Crystal; Space group; System; Functional; Remark; Result; experiment
Ca7PtTa16O48; I4/mmm; (101) surface; r²SCAN; -; E_surf 1.46 J m⁻²; -
AlGaFeSe₄; P222, #16; -; r²SCAN; -; "shear modulus 26 GPa; Young's modulus 66 GPa"; -
Ac₃LaO₆; P3̄m1, #164; -; HSE; -; atomic volume 17.8 Å³/atom; -
RbTb2AsTe2; P-3m1; -; r2SCAN+rVV10; 4f moments left out; magnetic moment per atom 0.00 μ_B/atom; -
ordered TaCoGe₀.₅Si₀.₅; I4̄2d, #122; (110) face, non-spin-polarized; r²SCAN; -; E_surf 2.93 J m⁻²; -
Hf₂Sc₂Y₂RbB₁₀O₂; P6̄m2, #187; -; r²SCAN; -; "shear modulus 133 GPa; Young's modulus 316 GPa"; -
CaY2ScAl3HfO12; Ibca; -; an estimate of Ce³⁺'s light (PBEsol ΔSCF and a learned potential's force constants); -; "estimated ΔE_Stokes(Ce³⁺) 0.21 eV; estimated spectral width of each of the two luminescence bands of trivalent cerium at room temperature 196 meV"; -
CaAl₂Si₂O₇(OH)₂·H₂O; Pna2₁, #33; -; r²SCAN; -; magnetic moment per atom 0.00 μ_B/atom; -
Al₁₄Ca₁₂O₃₃; I4̄, #82; -; the study of doping limits (r2SCAN, against HSE06's band edges); -; p-type doping limit above the VBM 1.19 eV; -
ordered Zr₂W₁.₅Mo₁.₅Re; C2/m, #12; -; r²SCAN; -; "density 12.03 g/cc; decomposition energy (negative if stable) 0 meV/atom; cohesive energy (E_coh) 6.78 eV per atom; electronic DOS g(EF) 0.43 per eV per atom"; -
BiB₇O₁₂; P1, #1; -; r²SCAN; -; compression modulus 31 GPa; -
InMg₄LiO₆; P4/nmm, #129; -; r2SCAN+rVV10; -; magnetic moment per atom 0.00 μ_B/atom; -
Sn₁₂Ti₃PdO₃₂; Fmmm, #69; -; r2SCANh; -; computed energy gap 2.90 eV; -
Sn₂AlCu₂Li₄BS₁₀; P222₁, #17; -; HSE; -; formation enthalpy -0.86 eV per atom; -
K2BiTeS; P-1; -; HSE; -; computed energy gap 1.88 eV; -
CsCl-type SnTe; -; -; r2SCAN+rVV10; -; "density 7.14 g/cc; decomposition energy (negative if stable) 286 meV/atom; cohesive energy (E_coh) 2.98 eV per atom; electronic DOS g(EF) 0.70 per eV per atom"; SnTe (Fm-3m): density 6.45 g/cm³ (298 K), cohesive energy 568 kJ/mol (heats of formation)